First-principles data

Experimentally, unstrained SrTiO3 (Pm-3m) has a volume of 11.91 Å³/atom (diffraction). When cubic perovskite STO (+1.5% biaxial strain parallel to (001)) is calculated with GGA-PBEsol, the cell volume per atom is 12.1 Å3/atom.
We ran r²SCAN on CuAl5 (Pmmn) and found that its cell volume per atom is 15.1 Å3/atom.
As measured, unstrained CdS (F-43m) has a volume of 24.81 Å³/atom (diffraction). We ran Stillinger-Weber (force field) on hexagonal cadmium sulphide (P63mc, hexagonal) (+1.5% uniaxial deformation along [0001]) and found that its cell volume per atom is 25.1 Å3/atom.
When orthorhombic Al3AsGa2P4 (Imm2, orthorhombic) is calculated with MACE-MPA-0 (machine-learned potential), the cell volume per atom is 21.3 Å3/atom.
When cubic CoTi (Pm-3m, cubic) (-3% biaxial strain parallel to (001)) is calculated with PET-OMat-S (machine-learned potential) (remark: not the ground state), the cell volume per atom is 13.0 Å3/atom.
Measurements on CdTe (F-43m) find a volume of 34.01 Å³/atom (diffraction). When cinnabar-type cadmium telluride (P3121, trigonal) is calculated with MACE-MPA-0 (machine-learned potential), the cell volume per atom is 32.2 Å3/atom.
When AgCu2Al (Cmmm) is calculated with GGA-PBE, the cell volume per atom is 14.2 Å3/atom.
We ran GGA-PBEsol on HfMoCSi (R3m) and found that its cell volume per atom is 14.0 Å3/atom.
We ran MACE-MPA-0 (machine-learned potential) on tetragonal AlAsIn2P2 (I-4m2, tetragonal) and found that its cell volume per atom is 25.3 Å3/atom.
We ran LDA on orthorhombic Ga2In2SeTe3 (Fmm2, orthorhombic) and found that its cell volume per atom is 27.2 Å3/atom.
We ran PET-OMat-S (machine-learned potential) on orthorhombic Si5Ta3 (Pmmm, orthorhombic) and found that its cell volume per atom is 15.5 Å3/atom.
We ran r²SCAN on orthorhombic Ga5Pb3 (C222, orthorhombic) and found that its cell volume per atom is 23.9 Å3/atom.